Computed values

r2SCAN+SOC run on CuIr2Zr [P4/mmm, tetragonal], neutral vacant copper site (VCu), cell size N_atoms = 32 finished: density of states within about 0.4 eV of the Fermi level = 0.716 states/eV per atom
hybrid DFT (HSE06) run on MgS3Zn2 [Cmc21, orthorhombic], neutral oxygen in an interstitial position (O_i), vs. pure elements, 48 atoms/cell (remark: doubtful: it includes the strain energy of another functional's geometry) finished: defect formation energy = -0.5 eV
r2SCAN-L run on Li3SrNb4O12 [Im-3], neutral Sr-on-Li antisite, 40-atom cell, from the pure elements (remark: doubtful: it includes the strain energy of another functional's geometry) finished: defect formation energy = -0.4 eV
HISS run on Al4Ga4NP7 [Cm, monoclinic], neutral oxygen in an interstitial position (O_i), cell size N_atoms = 32 (remark: doubtful: the cells may differ in a second way, such as a distortion that only some of them made, so their differences needn't come from the stated change) finished: computed widest gap near the Fermi level = 2.119 eV, computed gap between filled and empty levels = 2.119 eV
hybrid DFT (HSE06) run on LaY2ScO6 [Cm], (010) surface, 5.6 Å film finished: computed smallest direct gap = 3.822 eV
LAK run on Li2S [P63/mmc], (11-20) surface, 3.9 Å film finished: electron affinity = 1.7 eV
mBEEF run on HoNi2B2C [I4/mmm] finished: net moment = 0.7 μB/atom; vs experimental value: saturation moment per atom = 1.667 μB (single crystal, in a saturating field, 2 K, SQUID magnetisation)
r2SCAN+rVV10 run on Co3Ti2Y [P4/mmm, tetragonal], (110) facet, 6.3 Å thin film (remark: doubtful) finished: density of states within about 0.2 eV of the Fermi level = 0.979 states/eV per atom
SOGGA run on AlCoNiTa [F-43m, cubic], (110) facet, 8.3 Å thin film finished: density of states within about 0.2 eV of the Fermi level = 0.826 states/eV per atom
DFT (r2SCAN) run on Pd4Ti4Zn [I4/mmm, tetragonal], (001) facet, 7.6 Å thin film finished: work function = 4.1 eV
HSE12s+SOC run on zirconium tungstate [P-3m1, trigonal], atomically thin sheet, 1L finished: computed band gap = 5.1 eV; vs experimental value: bulk ZrW2O8 (P213): band gap = 4.0 eV (powder)
MACE-MPA-0 (machine-learned potential) run on Ca2Ru3CoGe4 [P-4m2], neutral Ge vacancy (next to 1 Ge and 4 Ru), 30-atom cell, from the pure elements finished: defect formation energy = 3.0 eV
r2SCAN-L run on GaMgPd2 [Fm-3m, cubic], (110) facet, 8.7 Å thin film finished: work function = 4.4 eV
OFR2 run on FeRu2Ta [Fm-3m, cubic] finished: net moment = 1.2 μB/atom
WC run on magnesium chromite [Cmcm, orthorhombic] (remark: not the ground state) finished: largest spin moment on one atom = 2.761 μB; vs experimental value: MgCr2O4 (I41/amd): ordered moment = 2.08 μB (for Cr, neutron diffraction)
hybrid DFT (HSE06) run on A15 V3Ge [Pm-3n], neutral Ge vacancy, 32-atom cell finished: density of states within about 0.4 eV of the Fermi level = 0.868 states/eV per atom
WC run on δ-AuSn [P63/mmc] finished: density of states within about 0.4 eV of the Fermi level = 0.342 states/eV per atom
DFT (r2SCAN) run on AgCa2 [I4/mmm, tetragonal], (100) facet, 3.7 Å thin film finished: work function = 3.3 eV
DFT (PBEsol) run on Rb2CdF4 [I4/mmm], (001) surface, 6.9 Å film finished: electron affinity = 1.7 eV
r2SCAN+rVV10 run on Cd3HgSe2Te2 [Amm2, orthorhombic], neutral antisite selenium on the mercury sublattice (SeHg), vs. pure elements, 32 atoms/cell finished: defect formation energy = 1.6 eV
DFT (r2SCAN) run on Cu2O2ScSe2Y [P4mm, tetragonal], lanthanum replacing yttrium (LaY), 1 in every 4 substituted finished: substitution energy = 0.2 eV
DFT (r2SCAN) run on Al4N2PAs [R3m], neutral P-on-As antisite, 32-atom cell finished: mean outward shift of the defect site's first shell of neighbours = -0.052 Å, largest shift of a host atom = 0.064 Å
DFT (PBEsol) run on As3BeMgPSi2 [P1, triclinic] finished: energy of formation = -0.2 eV/atom
HISS run on In2PSb, (110) film, about 9 Å thick finished: computed band gap = 1.8 eV
BEEF-vdW run on Tl2LiAgI2Cl2 [Pmm2] finished: mean electron mass = 0.92 m_e
BEEF-vdW run on Co3PtNi2, (100) film, about 11 Å thick (on the ordered crystal's own axes) finished: net moment = 1.2 μB/atom
HISS run on LiNbO3-type zinc metagermanate [R3c, rhombohedral], selenium replacing zinc (SeZn), 1 in every 8 substituted finished: computed gap between filled and empty levels = 2.249 eV
hybrid DFT (HSE06) run on chalcopyrite BeGeN2, (110) facet, 4.4 Å thin film finished: ionization energy = 6.4 eV
hybrid DFT (HSE06) run on ScIn2N3 [P-3m1] finished: computed band gap = 2.2 eV
r2SCAN+D3(BJ) run on W2IrRh [I4/mmm], (100) surface, 9.7 Å film finished: surface energy = 4.1 J/m2
DFT (PBEsol) run on F4MgPd, film with its surfaces parallel to the (010) planes, ~13 Å slab cut parallel to {110} of the tetragonal parent structure, with Cl occupying the outermost F sites finished: work function = 7.1 eV
DFT (PBEsol) run on Ag2Ga5Mg [Pbam, orthorhombic], silicon replacing gallium (SiGa) (site 2 of 3), 1 in every 20 substituted finished: substitution energy = 0.5 eV